DFT results

According to DFT-r2SCAN, cubic rubidium silver nickel fluoride Rb2AgNiF6 [Fm-3m] has a formation energy per atom of -2.38 eV atom⁻¹.
At the DFT-HSE06 level, NaLaTi2O6 [R3] (remark: doubtful) shows a me* of 0.82 mₑ.
At the DFT-PBEsol level, orthorhombic copper silver oxide Cu3AgO4 [Pmmm] (remark: doubtful: the average over energy may be far from the value at the Fermi level itself, and can even change the other way) shows an electronic density of states near the Fermi level (within about 0.4 eV) of 0.538 states/eV per atom.
According to DFT-r2SCAN, trigonal LaYGeN2O2 [P3m1] has a cell volume per atom of 17.0 A^3/atom.
According to DFT (LDA), triclinic C18H12AuS12 [P-1] has a cell volume per atom of 11.6 A^3/atom. As measured, it has a volume of 12.71 Å³/atom (9 K, diffraction).
At the HSEsol level, Fe3Sn [P63/mmc] (+1% biaxial strain in the (10-10) plane, other dimensions held) shows an electronic density of states near the Fermi level (within about 0.2 eV) of 0.318 states/eV per atom, a degree of spin polarisation around EF of -22.87 % and a maximum site-projected spin moment of 3.030 μ_B. As measured, unstrained Fe3Sn (P63/mmc) has an ordered moment of 2.27 μB (single crystal, for Fe, 2 K, SQUID saturation magnetisation per Fe).
According to PET-OMat-S (machine-learned potential), orthorhombic iridium cobalt ruthenium silicide IrCo2RuSi4 [Pmmm] has an arithmetic mean of the Voigt and Reuss shear moduli of 63.84 GPa, a Hill Young's modulus EH of 174.6 GPa, a ν (Hill average) of 0.367, a longitudinal sound speed in the polycrystalline material of 5.811 km/s, an isotropic aggregate VS of 2.663 km/s and a Debye characteristic temperature from elastic data of 389.5 K.
According to HSEsol, CsCl-type RhIn [Pm-3m] has an electronic density of states near the Fermi level (within about 0.2 eV) of 0.350 states/eV per atom and an average band velocity magnitude at EF of 7.609 10⁵ m/s.